Mn3P4 in Immm by PBEsol -> lattice parameter along the a axis 2.728 Å, unit-cell parameter b 3.621 Å, lattice parameter c 17.54 Å, mass per unit volume 5.532 g/cm3, mean nearest-neighbour distance 2.362 Å
Bi2O2Se in I4/mmm, -1.5% uniaxial strain along [100] by LAK -> hole conductivity effective mass (directional harmonic mean) 0.550 m_e, strain energy Es 1.806 meV/atom, axial stress under uniaxial loading (tensile positive) -1.888 GPa [lab value: unstrained Bi2O2Se (I4/mmm): hole mass = 0.3 m_e (single crystal, transverse, ARPES)]
cesium cadmium zinc germanide Cs4CdZnGe2 in C2/m, -1.5% biaxial strain in the (001) plane by PBEsol -> cell volume per atom 37.6 Å³ per atom
C2MgN2Se2 in P21/c, at 4.5 GPa by rVV10 (remark: doubtful) -> conduction-band effective mass 1.21 m_e
C11b Cr2Al, at 6 GPa by HSEsol -> density of states N(E) averaged over approximately EF ± 0.2 eV 0.457 states/eV per atom, mean carrier speed at the Fermi energy 5.038 10⁵ m/s
Li2CdGeS3Se in Cm by PBEsol+D3(BJ) (remark: doubtful) -> hole conductivity effective mass (directional harmonic mean) 1.429 m_e
AuIn2 in Fm-3m by PET-OMAD-S (machine-learned potential) -> bulk modulus K 68 GPa
AlAuB4 in P6/mmm, at 12 GPa by HSE12s -> theoretical band gap Eg 0.00 eV